Computed values

formula  space group  system  lab value  method  V/N [Å³ per atom]
ZrRuBi  P-62m  at 4 GPa  -  DFT-PBEsol  19.2
cubic LuYFe4  F-43m  -  -  DFT-PBEsol  14.7
GeBiGaSe4  I-4m2  at 4 GPa  -  DFT-PBE  23.7
CdZn4Te5  I-4m2  -  -  DFT-PBE  30.8
rhombohedral SnGe  R-3m  -  -  GFN1-xTB (tight binding)  28.4
orthorhombic Pb3ZrTi2O9  Pmm2  (001) plane strained biaxially by -1%  -  DFT-PBEsol  13.4
Sc6NiTe2  P-62m  -  -  PET-OMat-S (machine-learned potential)  21.8
monoclinic Ni2TeCS2  P21  -  -  PET-OMat-S (machine-learned potential)  15.7
monoclinic PtNi6  C2/m  spin-restricted  -  DFT-PBE  11.7
orthorhombic FeCoNi2  Pmm2  (010) plane strained biaxially by +0.8%  -  MEAM (force field)  11.3
orthorhombic Hf3ZrSe8  Pmm2  -  -  SevenNet-0 (machine-learned potential)  23.6
tetragonal Ca2CuBiO4  P4/mmm  -  -  MACE-MPA-0 (machine-learned potential)  14.7
rhombohedral MgTiO3  R3m  -  MgTiO3 (R-3): volume 10.25 Å³/atom (diffraction)  DFT-PBEsol  11.6
monoclinic WMoSi4  P2  (001) plane strained biaxially by +1.5%  -  DFT-PBEsol  13.5
InScO3  C2/m  -  -  MACE-MPA-0 (machine-learned potential)  13.0
orthorhombic HfTiN  Pmn21  uniaxial strain ∥ [010]: +3.6%  -  MACE-MPA-0 (machine-learned potential)  14.1